Computed values

Q: What does HSE06 give for LaAuGe2 in R-3m?
A: The K0 is 89 GPa.

Q: What does SevenNet-l3i5 (machine-learned potential) give for Ba4Sb3AsO14 in C2/m?
A: The G_Hill is 69.56 GPa, the Young's modulus E in the Hill approximation is 174.8 GPa, the maximum zone-centre vibrational frequency of the computational cell is 711.1 cm⁻¹, the Poisson's ratio (Voigt–Reuss–Hill average) is 0.256, the polycrystalline longitudinal sound velocity is 5.890 km/s and the polycrystalline transverse sound velocity is 3.372 km/s.

In experiments on Sb2Se2Te (R3m), the volume is 28.79 Å³/atom (diffraction).
Task: estimate the optB88-vdW result for Sb2Se2Te in R3m.
Answer: cell volume per atom 30.4 Å³ per atom

Q: What does HSE06 give for Zr2CuSb3 in P-4m2?
A: The theoretical electronic band gap is 0.00 eV.

Task: estimate the PBEsol result for ScNaF4 in P4/mmm.
Answer: static dielectric constant 13.9

Task: estimate the HISS result for Ca3La3As2PS3 in Cm.
Answer: polycrystalline longitudinal sound velocity 5.227 km/s, polycrystalline transverse sound velocity 3.086 km/s and Debye temperature from elastic wave velocities 341.3 K

Task: estimate the SevenNet-l3i5 (machine-learned potential) result for ZrNi2Cu in I-4m2.
Answer: cell volume per atom 13.7 Å³ per atom

Task: estimate the r2SCAN result for Ni2Al in Cmc2_1 (external pressure of 5 GPa).
Answer: unit-cell parameter a 2.553 angstrom, unit-cell parameter b 8.049 angstrom, c lattice constant 6.610 angstrom, ρ 7.058 g/cc, mean NN distance 2.417 angstrom and shortest bond length from Al to its first coordination sphere 2.375 angstrom

Q: What does SevenNet-0 (machine-learned potential) give for MgHfPd2 in Fm-3m?
A: The lowest zone-center optical phonon frequency (negative if imaginary) is 58.27 cm⁻¹.

Q: What does PBEsol give for YScAl6 in P-6m2?
A: The K0 is 80 GPa.

Experiment gives unstrained TeO3 (R-3c) an optical gap of 3.1 eV (at an unstated temperature, by diffuse reflectance).
Q: What does PBEsol give for TeO3 in R-3c (+3% uniaxial strain along [0001], other dimensions held)?
A: The theoretical electronic band gap is 1.09 eV.

Q: What does PET-OMat-S+D3(BJ) (machine-learned potential) give for PtGe3S4Se2Te2 in P1?
A: The lowest zone-center optical phonon frequency (negative if imaginary) is 62.05 cm⁻¹.